Fe1 Mn4 Ni4 Pt1(110) surface [P4/m], 9.4 Å slab; DFT (r2SCAN); magnetic moment per atom: 2.3 Bohr magnetons per atom
Mn3Fe4 [R3m]; DFT (PBEsol) (remark: not the ground state); density of states within about 0.4 eV of the Fermi energy: 1.506 states/eV per atom; spin polarisation near the Fermi level: -0.19 %; maximum site-projected spin moment: 0.827 μ_B
C2 Si1 Sn1 Zr4 [P-6m2], neutral Si-on-C antisite defect, 32-atom simulation cell, with respect to the elemental phases; DFT (PBEsol); E_f: 2.5 eV
Ca1 Cu2 Si1(10-10) surface [P63/mmc], 10.5 Å slab; hybrid DFT (HSE06) (remark: doubtful); density of states within about 0.2 eV of the Fermi energy: 0.337 states/eV per atom
Al5 Mo1 Ru6 [Immm]; DFT (PBEsol); density of states within about 0.4 eV of the Fermi energy: 0.543 states/eV per atom; G_VRH: 116.8 GPa; isotropic Young's modulus in the Voigt–Reuss–Hill (VRH) scheme: 300.8 GPa; νH: 0.288; speed of sound (longitudinal, polycrystalline): 6.733 km/s; polycrystalline shear wave velocity: 3.676 km/s
Al1 Fe2, (0001) thin film, ~10 Å slab cut parallel to the {111} planes of the cubic parent structure; DFT (PBEsol); magnetic moment per atom: 1.4 Bohr magnetons per atom
alpha-MnMoO4 [C2/m], Al substituting for Mn (site 2 of 2), 12.5% Al substitution; DD-r2SCANH (remark: not the ground state; doubtful: the k-mesh, or the interpolation on it, may be too coarse); computed electronic gap between occupied and empty levels: 0.489 eV
Ag2 Cd1 Ge1 S4 [Pna21], Pb substituting for Ge, 1 of 4 replaced; DFT (PBEsol); computed widest gap in the density of states around EF: 0.279 eV; computed electronic gap between occupied and empty levels: 0.279 eV [lab value: undoped Ag2 Cd1 Ge1 S4 (Pna21): band gap 2.32 eV (UV/vis/NIR diffuse reflectance)]
Ge2 Mo1 Si6 W3 [C2/m]; SevenNet-0 (machine-learned potential); G_VRH: 55.20 GPa; isotropic Young's modulus in the Voigt–Reuss–Hill (VRH) scheme: 151.4 GPa; νH: 0.371
Pb2CdI6 [P-31m]; rev-vdW-DF2 (remark: without LO-TO splitting); maximum zone-center phonon frequency (no LO-TO splitting): 116 cm-1
D024 TiPt3 [P63/mmc], Zn substituting for Pt (site 2 of 2), 1 in 24; mBEEF (remark: doubtful: it includes the strain energy of another functional's geometry); energy of substitution: 0.5 eV
Bi1 In4 Te3 [I4/mmm]; DFT (PBEsol); density of states within about 0.4 eV of the Fermi energy: 0.360 states/eV per atom
Sb1 Si1 V1(100) surface [P4/nmm], 5.3 Å slab; MVS; work function φ: 4.5 eV
C6 Nb3 V2 W1 [Pm], neutral missing Nb atom (site 2 of 3), 24-atom simulation cell, with respect to the elemental phases; r2SCAN+D3(BJ)+SOC; E_f: 4.3 eV
Ga1 In1 La2 [P4/mmm]; DFT (LDA); density of states within about 0.4 eV of the Fermi energy: 0.695 states/eV per atom
Bi3 La8 Se1 Te4 [R-3m], Mo substituting for Bi, 1 of 6 replaced; DFT (r2SCAN); a-axis lattice constant: 9.173 Å; unit cell dimension c: 22.56 Å; mean dopant–neighbour distance over the 6 closest atoms: 2.930 Å; volumetric strain based on volume per atom: -0.868 %